First-principles data

* marcasite RuP2: PBE0 atomic volume 14.3 Å3/atom [measured: volume 14.42 Å³/atom (diffraction)]
* RbY(TeO3)2 (Pnma), on the r2SCAN structure: B3LYP calculated VBM–CBM gap 4.72 eV
* PtS (#131), geometry optimized with r2SCAN: B3LYP calculated E_g (direct) 2.06 eV [measured: optical gap 0.8 eV (300 K, direct)]
* L12 Zr3Al: r2SCAN+D4 second-order elastic constant C33 155 GPa, second-order elastic constant C44 80.2 GPa, second-order elastic constant C66 80.2 GPa
* NaBrO3 (P213): r2SCAN+rVV10 B_0 37 GPa [measured: bulk modulus 30.8 GPa (298 K, adiabatic)]
* delta-Y2S3 (#11): B3LYP calculated E_g (direct) 2.94 eV [measured: band gap 2.58 eV (monoclinic)]
* DyCuGe (#186): revPBE+D3 formation energy per atom -0.72 eV atom⁻¹
* Ti2CS MAX phase: rev-vdW-DF2 longitudinal elastic wave velocity 8.90 km/s, transverse sound velocity 5.43 km/s, Debye temperature θ_D 771 K [measured: longitudinal speed of sound 8180 m/s (polycrystal), transverse speed of sound 5200 m/s (polycrystal), Debye temperature 765 K (hexagonal 211 MAX phase, ceramic, calorimetric, specific heat)]
* α-Sr3(PO4)2: B3LYP calculated E_g (direct) 7.77 eV
* LiV3O8 (P21/m): BEEF-vdW atomic volume 11.9 Å3/atom [measured: volume 11.48 Å³/atom (diffraction)]
* columbite CaNb2O6: HSEsol cell parameter a 14.889 Å, lattice constant b 5.722 Å, unit-cell parameter c 5.166 Å [measured: a = 14.926, b = 5.752, c = 5.204 Å (diffraction, on the paper's own axes)]
* rhombohedral Bi2Se3 (R-3m): revTPSS, Reuss's bound, as under hydrostatic pressure B_0 14 GPa [measured: bulk modulus 53 GPa (rhombohedral tetradymite, 300 K, high-pressure powder XRD)]
* Ba2BiFeS5 (Pnma): r2SCANh Debye temperature θ_D 224 K
* MgCu2 Laves phase: r2SCAN meta-GGA formation energy per atom -0.13 eV atom⁻¹ [measured: formation enthalpy -35 kJ/mol (C15)]
* chalcopyrite CuGaTe2 (I-42d): r2SCAN0 calculated VBM–CBM gap 2.29 eV [measured: band gap 1.23 eV (chalcopyrite)]
* BiCu3O2(SeO3)2Cl (#59), geometry optimized with r2SCAN: HSE06 hybrid DFT (remark: on the structure from r²SCAN) ε_inf 3.92
* monoclinic TaNi3: HSEsol formation energy per atom -0.35 eV atom⁻¹
* rock-salt SrO (Fm-3m): SCAN formation energy per atom -2.99 eV atom⁻¹ [measured: formation enthalpy -591.3 kJ/mol (298 K)]
* YFe3 (#166): B3LYP cell parameter a 5.297 Å, unit-cell parameter c 24.619 Å [measured: a = 5.133, c = 24.6 Å (PuNi3 type)]
* InCl3 (#12): MS2 calculated E_g (direct) 4.18 eV
* Ca2InNbO6 (#14): HSE06+D3 (remark: of the electrons alone, at long wavelengths) index of refraction 2.03, birefringence Δn 0.0236
* Tl2BiP2S7 (C2/c): HSE06 hybrid DFT cell parameter a 23.473 Å, lattice constant b 6.792 Å, unit-cell parameter c 19.256 Å, interaxial angle β 120.05 degrees
* cubic GaV4Se8: BLYP V spin moment 1.20 Bohr magnetons
* CaFeSi2O6 (#15): B3LYP cell parameter a 9.965 Å, lattice constant b 9.134 Å, unit-cell parameter c 5.328 Å, interaxial angle β 105.64 degrees [measured: a = 9.845, b = 9.029, c = 5.245 Å (single crystal, 298 K, single-crystal X-ray diffraction, on the paper's own axes)]
* marcasite-type OsP2, geometry optimized with r2SCAN: CAM-B3LYP calculated VBM–CBM gap 3.86 eV [measured: band gap 1.13 eV (powder, 298 K, diffuse reflectance)]
* Na2Ti6O13 (#12): DFT (PBEsol) atomic volume 12.1 Å3/atom [measured: volume 12.20 Å³/atom (diffraction)]
* Ba3Er2P4S16 (Pbcn): MS2 (remark: 4f levels left out) calculated VBM–CBM gap 2.84 eV
* K2CuGa3Se6 (#15): HSEsol cell parameter a 10.962 Å, lattice constant b 10.996 Å, unit-cell parameter c 20.661 Å, interaxial angle β 97.66 degrees
* K2ZnSn2Se6 (#130): optB88-vdW calculated E_g (direct) 1.39 eV
* L12 CrPt3 (Pm-3m): r2SCAN+D4 cell parameter a 3.889 Å [measured: a = 3.873 Å (diffraction)]
* spinel ZnCo2O4: r2SCANh (remark: the highest of several) zone-center LO phonon frequency 739 1/cm
* scheelite-type CaMoO4 (I41/a): r2SCAN0 effective isotropic shear modulus μ 43.3 GPa, isotropic Young's modulus 111 GPa, Poisson's ratio (polycrystalline average) 0.287, second-order elastic constant C11 158 GPa, second-order elastic constant C12 67.1 GPa, second-order elastic constant C13 50.7 GPa [measured: shear modulus 39.84 GPa (293 K, Hill average from single-crystal elastic constants), Young's modulus 103 GPa, Poisson's ratio 0.291 (293 K, Hill average from single-crystal elastic constants), C11 144 GPa (powellite, single crystal, 298 K), C12 64.8 GPa (single crystal, 293 K), C13 47 GPa (powellite, single crystal, 298 K)]